First-principles data

We ran r2SCAN, with independent particles on Ta$_{2}$NbMoCN$_{3}$ [P3m1, no. 156] and found that its imaginary part of the film's refractive index at 365 nm is 2.07 and its index of refraction of the film at 365 nm is 3.97. When WMoSe$_{2}$S$_{2}$ [P$\bar{6}$m2, no. 187] is calculated with HSE, the calculated smallest direct gap is 1.46 eV. In the lab, WMoSe2S2 (alloy, P63/mmc) shows an optical gap of 1.74 eV (nanostructure, UV-Vis absorbance). We ran Eliashberg theory (on r2SCAN's linear response, with PBEsol's spin-orbit correction) on Ra$_{3}$Bi$_{4}$O$_{12}$ [P4/mmm, no. 123] (spin-orbit: if heavy) and found that its superconducting T$_{c}$ within the isotropic approximation to Eliashberg theory is 5.1 K, its anisotropic Migdal–Eliashberg critical temperature T$_{c}$ (r²SCAN, SOC-corrected where applicable) is 5.0 K, its electron-phonon mass enhancement parameter λ is 0.57, its Allen-Dynes logarithmic average frequency ω$_{ln}$ (r2SCAN, any SOC correction included) is 36.9 meV, its Sommerfeld constant from r2SCAN with any spin-orbit coupling correction included is 6.03 mJ/(mol K²) and its clean-limit London penetration depth (r2SCAN, with any spin-orbit correction) is 78 nm. We ran at 0 K, r2SCAN on Ga$_{2}$AlN$_{3}$ [Imm2, no. 44] and found that its largest clamped electro-optic coefficient is 0.25 pm/V, its max. n³r^S/ε (ε parallel to the field) is 0.31 pm/V and its maximum clamped electro-optic figure of merit n³r is 2.8 pm/V. We ran optB86b-vdW on Ba2IrB [Cmcm] and found that its mass per unit volume is 5.49 g/cm³, its E$_{compound}$ − E$_{competing}$ phases is 247 meV/atom and its total density of states (TDOS) at E$_{F}$ is 0.84 per eV per atom. When Rb$_{5}$CuAs$_{2}$ [P6$_{3}$/mmc, no. 194] is calculated with r2SCAN, of the electrons alone, at long wavelengths, the linear birefringence is 0.428 and the refractive index n is 2.387. When Zn$_{3}$Al$_{5}$SiSb$_{3}$Te$_{4}$ [Pm, no. 6] is calculated with r2SCAN+rVV10, the magnetic moment per atom is 0.00 μB per atom. When SnGeTeSe [Pmn2$_{1}$, no. 31] is calculated with r2SCAN+rVV10, the E$_{form}$ is -0.24 eV/atom.